Computed values

- rock-salt silver(I) bromide: HSE06 hybrid DFT bandgap calculated with the HSE06 hybrid functional 2.03 eV [experimental value: band gap = 2.5 eV (powder, UV-vis diffuse reflectance)]
- trigonal LiP₃S₂ in #164: HSE06 hybrid DFT bandgap calculated with the HSE06 hybrid functional 0.00 eV
- rhombohedral AgSbP₂Se₆ in #148: HSE06 hybrid DFT bandgap calculated with the HSE06 hybrid functional 1.83 eV
- orthorhombic BaCu₂Ge₂O₇ in #62: HSE06 hybrid DFT bandgap calculated with the HSE06 hybrid functional 4.11 eV
- trigonal ThCu₂P₂ in #164: HSE06 hybrid DFT bandgap calculated with the HSE06 hybrid functional 0.38 eV
- orthorhombic K₃InP₂ in #72: HSE06 hybrid DFT bandgap calculated with the HSE06 hybrid functional 1.63 eV
- orthorhombic Ag₅PS₄Cl₂ in #38: HSE06 hybrid DFT bandgap calculated with the HSE06 hybrid functional 2.63 eV [experimental value: band gap = 2.71 eV (powder, UV-vis-NIR diffuse reflectance)]
- tetragonal Rb₂ZrPdAs₂ in #115: HSE06 hybrid DFT bandgap calculated with the HSE06 hybrid functional 0.65 eV
- tetragonal Cu₂BeGeS₄ in #121: HSE06 hybrid DFT bandgap calculated with the HSE06 hybrid functional 1.53 eV
- monoclinic NaLiTiS₃ in #8: HSE06 hybrid DFT bandgap calculated with the HSE06 hybrid functional 2.27 eV
- SrPbGeSe4 in Ama2: HSE06 hybrid DFT bandgap calculated with the HSE06 hybrid functional 2.20 eV
- monoclinic RhSe₃ in #12: HSE06 hybrid DFT bandgap calculated with the HSE06 hybrid functional 0.00 eV [experimental value: RhSe3 (phase not stated): optical gap = 0.7 eV (298 K)]